Calculations on ordered CdS0.2Se0.2Te0.6 (R3m, No. 160) with LDA yield a V/N of 30.4 Å³ per atom. Calculations on Cd2AuAg (Fm-3m, No. 225) with PET-OMAD-S (machine-learned potential) yield a ΔE_f of -0.14 eV/atom. Calculations on Ge3As4 (P-43m) (on the lattice of Sn3As4) with HSE06 yield a calculated energy gap of 0.33 eV. With PBEsol, we obtain for YRu2GeSi (I4mm, No. 107) a V/N of 16.8 Å³ per atom. Calculations on CrMnCoSi (F-43m, No. 216) with WC (remark: doubtful) yield a net magnetic moment μ of 0.51 Bohr magnetons per atom. Calculations on Si2CN4 (Aea2, No. 41) (under biaxial strain of +1% in the (001) plane) with SevenNet-0+D3(BJ) (machine-learned potential) yield a total energy per atom referenced to zero strain of 3.043 meV/atom and a mean biaxial stress (tension positive) of 3.677 GPa. With r2SCAN+D3(BJ), we obtain for InGa6Sb5As2 (R3m) a DOS near E_F (about ±0.4 eV) of 0.042 states/eV per atom. With vdW-DF2, we obtain for BaCu (R-3m, No. 166) a ΔE_f of -0.22 eV/atom. With PBEsol, we obtain for LaRuC2 (Cmcm, No. 63) a calculated energy gap of 0.00 eV. Calculations on B2 RuAl (Pm-3m) (+0.75% biaxial strain in the (110) plane) with r²SCAN yield a V/N of 13.4 Å³ per atom. Measurements on unstrained RuAl (Pm-3m) find a volume of 13.39 Å³/atom (diffraction). With PBEsol, we obtain for ordered ScZn2Al0.5Ga1.5 (C222, No. 21) (remark: without LO-TO splitting) a maximum zone-center phonon frequency (no LO-TO splitting) of 325 cm^-1. With PBE0, we obtain for Na2Ge2O5 (C2/m) (on the lattice of Na2Ti2O5) a calculated lowest direct band-gap energy E_dir of 3.247 eV.